DFT results

Within HSE06, SnSr2O4 (Cmce, #64) is found to have a volume of 14.8 Å³ per atom.

Within r2SCAN, Zn3Rh2La (P6/mmm, #191) ([1-100] axis strained uniaxially by -1%) is found to have a volume of 17.4 Å³ per atom.

Sn2SSe2Te (P3m1, #156) was studied in rev-vdW-DF2, where its volume equals 27.4 Å³ per atom.

Within r2SCAN, RbKPdC2 (P3m1) is found to have a volume of 25.2 Å³ per atom.

HfZr2S6 (R-3) was studied in PET-OMat-S+D3(BJ) (machine-learned potential), where its volume equals 21.7 Å³ per atom.

As2S2Se (R-3m, #166) was studied in vdW-DF-cx, where its volume equals 21.4 Å³ per atom.

TiW2C2 (Immm) was studied in BEEF-vdW, where its volume equals 11.9 Å³ per atom.

As measured, unstrained ZnS (16-layer polytype, P63mc) has a volume of 19.78 Å³/atom (diffraction). Within r2SCAN+D3(BJ), ZnS (P6_3mc, #186) (biaxially strained by +1% in the (0001) plane) is found to have a volume of 19.5 Å³ per atom.